{"compound": "Hg3Al2S6", "space_group": "R3", "system": "Mg substituting for Al (site 1 of 2), 1 in 6", "method": "r²SCAN", "lattice parameter along the a axis [Å]": 6.967, "cell length c [Å]": 19.27, "mean dopant–neighbour distance over the 4 closest atoms [Å]": 2.471, "atomic volume change ΔΩ/Ω0 [%]": -0.037}
{"compound": "LiBSiO4", "space_group": "I-4", "method": "r²SCAN", "lattice parameter along the a axis [Å]": 4.391, "cell length c [Å]": 6.829, "experiment": "a = 4.379, c = 6.778 Å (single crystal, single-crystal diffraction)"}
{"compound": "SnBiSbTe4", "space_group": "R3m", "method": "rev-vdW-DF2", "lattice parameter along the a axis [Å]": 4.404, "cell length c [Å]": 41.73, "density ρ [g cm⁻³]": 6.821, "average nearest-neighbour interatomic distance [Å]": 3.102, "average layer spacing d_avg [Å]": 13.91}
{"compound": "K2TaNbO6 (potassium tantalum niobium oxide)", "space_group": "Pm", "system": "Zr at the Ta position, 1 in 4", "method": "PBEsol", "lattice parameter along the a axis [Å]": 4.031, "lattice parameter b [Å]": 4.001, "cell length c [Å]": 8.021, "mean dopant–neighbour distance over the 6 closest atoms [Å]": 2.079, "atomic volume change ΔΩ/Ω0 [%]": 1.605}
{"compound": "NbMoS4 (niobium molybdenum sulfide)", "space_group": "P-6m2", "method": "PBE+D3(BJ)", "lattice parameter along the a axis [Å]": 3.226, "cell length c [Å]": 11.98, "density ρ [g cm⁻³]": 4.877, "average nearest-neighbour interatomic distance [Å]": 2.433, "average distance from Nb to its 6 nearest neighbors [Å]": 2.451}
{"compound": "Ti-Al compound TiAl2", "space_group": "Cmmm", "method": "PBEsol", "lattice parameter along the a axis [Å]": 3.904, "lattice parameter b [Å]": 12.07, "cell length c [Å]": 3.963, "experiment": "a = 3.959, b = 12.094, c = 4.032 Å (diffraction, on the paper's own axes)"}
{"compound": "HfNbAlC (hafnium niobium aluminum carbide)", "space_group": "P-3m1", "system": "N at the C position (next to 6 Nb), 1 in 8", "method": "PBE", "lattice parameter along the a axis [Å]": 3.190, "cell length c [Å]": 14.15, "mean dopant–neighbour distance over the 6 closest atoms [Å]": 2.196, "atomic volume change ΔΩ/Ω0 [%]": -0.312}
{"compound": "NiAs-type vanadium monophosphide", "method": "PBE", "lattice parameter along the a axis [Å]": 3.138, "cell length c [Å]": 6.264, "density ρ [g cm⁻³]": 5.092, "average nearest-neighbour interatomic distance [Å]": 2.395, "smallest interatomic separation [Å]": 2.395, "experiment": "a = 3.18 Å (NiAs type), density 5 g/cm³ (hexagonal, theoretical density)"}
{"compound": "Ca2GaSb (calcium gallium antimonide)", "space_group": "Amm2", "method": "PBEsol", "lattice parameter along the a axis [Å]": 4.190, "lattice parameter b [Å]": 4.576, "cell length c [Å]": 11.28, "density ρ [g cm⁻³]": 4.172, "average nearest-neighbour interatomic distance [Å]": 2.956, "smallest interatomic separation [Å]": 2.809}
{"compound": "Td-tantalum iridium tetratelluride", "method": "r2SCAN+D3(BJ)", "lattice parameter along the a axis [Å]": 3.785, "lattice parameter b [Å]": 12.54, "cell length c [Å]": 13.44, "density ρ [g cm⁻³]": 9.196, "average nearest-neighbour interatomic distance [Å]": 2.692, "average layer spacing d_avg [Å]": 6.722, "experiment": "a = 3.8 Å (orthorhombic, X-ray diffraction, on the paper's own axes)"}
{"compound": "Ti2MoSi6 (titanium molybdenum silicide)", "space_group": "C222", "method": "PBE", "lattice parameter along the a axis [Å]": 4.706, "lattice parameter b [Å]": 8.178, "cell length c [Å]": 6.531, "density ρ [g cm⁻³]": 4.759, "average nearest-neighbour interatomic distance [Å]": 2.554, "smallest interatomic separation [Å]": 2.543}
{"compound": "AlTaCSi", "space_group": "R3m", "method": "PBE", "lattice parameter along the a axis [Å]": 3.051, "cell length c [Å]": 19.82}
{"compound": "NiAs-type scandium monotelluride", "system": "S at the Te position, under +1% of biaxial strain in the (0001) plane, 12.5% S", "method": "PBEsol", "lattice parameter along the a axis [Å]": 4.083, "cell length c [Å]": 6.671, "mean dopant–neighbour distance over the 6 closest atoms [Å]": 2.633, "atomic volume change ΔΩ/Ω0 [%]": -2.768}
{"compound": "SrSbBi", "space_group": "P4/nmm", "method": "r²SCAN", "lattice parameter along the a axis [Å]": 4.754, "cell length c [Å]": 9.668, "density ρ [g cm⁻³]": 6.360, "average nearest-neighbour interatomic distance [Å]": 2.994, "mean nearest-neighbor distance dNN(Bi) [Å]": 2.857}
{"compound": "Si2CGe", "space_group": "P3m1", "method": "PBE", "lattice parameter along the a axis [Å]": 3.464, "cell length c [Å]": 5.949}
{"compound": "dilithium oxide (Li2O)", "space_group": "R-3m", "system": "Zn at the Li position, under +1.6% of biaxial strain in the (111) plane, 1 in 16", "method": "PBEsol", "lattice parameter along the a axis [Å]": 3.294, "cell length c [Å]": 8.204, "mean dopant–neighbour distance over the 4 closest atoms [Å]": 2.126, "atomic volume change ΔΩ/Ω0 [%]": 4.199}
{"compound": "beta-tritin tetranitride", "method": "PBEsol", "lattice parameter along the a axis [Å]": 8.832, "cell length c [Å]": 3.436, "density ρ [g cm⁻³]": 5.897, "average nearest-neighbour interatomic distance [Å]": 2.030, "smallest interatomic separation [Å]": 2.025, "experiment": "Sn3N4 (γ, spinel, Fd-3m): density 7.42 g/cm³"}
{"compound": "TiSiC2", "space_group": "P63mc", "method": "PBE", "lattice parameter along the a axis [Å]": 3.197, "cell length c [Å]": 10.73, "density ρ [g cm⁻³]": 3.495, "average nearest-neighbour interatomic distance [Å]": 1.943, "smallest interatomic separation [Å]": 1.915}
{"compound": "TiH2", "system": "(101) film, about 8 Å thick", "method": "PBEsol", "lattice parameter along the a axis [Å]": 3.177, "lattice parameter b [Å]": 5.215, "geometric thickness (center to center of the outermost atoms) [Å]": 6.634}
{"compound": "HfTiO4", "space_group": "P21212", "method": "PBEsol", "lattice parameter along the a axis [Å]": 4.693, "lattice parameter b [Å]": 5.062, "cell length c [Å]": 5.608}
{"compound": "Mg3Zn2CdO6 (magnesium zinc cadmium oxide)", "space_group": "P31m", "system": "Cu at the Zn position, 1 in 6", "method": "r²SCAN", "lattice parameter along the a axis [Å]": 5.732, "cell length c [Å]": 5.257, "mean dopant–neighbour distance over the 4 closest atoms [Å]": 1.970, "atomic volume change ΔΩ/Ω0 [%]": -0.102}
{"compound": "fcc gold", "method": "PBEsol", "lattice parameter along the a axis [Å]": 4.104, "density ρ [g cm⁻³]": 18.93, "average nearest-neighbour interatomic distance [Å]": 2.902, "average distance from Au to its 12 nearest neighbors [Å]": 2.902, "experiment": "a = 4.079 Å (298 K), density 19.3 g/cm³ (pure)"}
{"compound": "zinc orthosilicate phase II", "system": "Sb at the Si position, 1 in 4", "method": "PBEsol", "lattice parameter along the a axis [Å]": 7.097, "cell length c [Å]": 6.640, "mean dopant–neighbour distance over the 4 closest atoms [Å]": 1.976, "atomic volume change ΔΩ/Ω0 [%]": 5.022}
{"compound": "SrZn2P2 (strontium zinc phosphide)", "space_group": "P-3m1", "system": "As at the P position, 1 in 12", "method": "PBEsol", "lattice parameter along the a axis [Å]": 4.055, "cell length c [Å]": 7.022, "mean dopant–neighbour distance over the 4 closest atoms [Å]": 2.523, "atomic volume change ΔΩ/Ω0 [%]": 0.815}
{"compound": "BeCo", "space_group": "Pm-3m", "system": "Fe substituting for Be, 1 in 16", "method": "PBE", "lattice parameter along the a axis [Å]": 2.607, "mean dopant–neighbour distance over the 8 closest atoms [Å]": 2.302, "atomic volume change ΔΩ/Ω0 [%]": 1.792}
{"compound": "ilmenite CdSnO3", "space_group": "R-3", "method": "PBEsol", "lattice parameter along the a axis [Å]": 5.493, "cell length c [Å]": 14.99, "density ρ [g cm⁻³]": 7.098, "average nearest-neighbour interatomic distance [Å]": 2.095, "smallest interatomic separation [Å]": 2.061, "experiment": "a = 5.453, c = 14.96 Å (ilmenite, 298 K); CdSnO3 (perovskite type, Pnma): density 7.615 g/cm³ (X-ray cell volume)"}
{"compound": "Zr3Ge3N8", "space_group": "R-3m", "system": "Nb at the Zr position (4-fold site), 16.7% Nb", "method": "PBEsol", "lattice parameter along the a axis [Å]": 6.066, "cell length c [Å]": 15.48, "mean dopant–neighbour distance over the 4 closest atoms [Å]": 1.975, "atomic volume change ΔΩ/Ω0 [%]": -0.577}
{"compound": "Mg3ZnO4 (magnesium zinc oxide)", "space_group": "R-3m", "method": "LDA", "lattice parameter along the a axis [Å]": 2.958, "cell length c [Å]": 57.76}
{"compound": "GeSi3O8", "space_group": "P2/m", "system": "Hf at the Ge position, 1 in 4", "method": "PBE", "lattice parameter along the a axis [Å]": 4.315, "lattice parameter b [Å]": 2.770, "cell length c [Å]": 8.675, "mean dopant–neighbour distance over the 6 closest atoms [Å]": 2.019, "atomic volume change ΔΩ/Ω0 [%]": 2.213}
{"compound": "Y2Sc3N5 (yttrium scandium nitride)", "space_group": "C2/m", "method": "LDA", "lattice parameter along the a axis [Å]": 10.76, "lattice parameter b [Å]": 3.253, "cell length c [Å]": 7.980}
{"compound": "InTiF4 (indium titanium fluoride)", "space_group": "P-43m", "method": "PBEsol", "lattice parameter along the a axis [Å]": 5.091}
{"compound": "Ir2Zn11", "space_group": "I-43m", "system": "Fe substituting for Ir, 1 in 4", "method": "PBEsol", "lattice parameter along the a axis [Å]": 8.954, "mean dopant–neighbour distance over the 12 closest atoms [Å]": 2.587, "atomic volume change ΔΩ/Ω0 [%]": -1.176}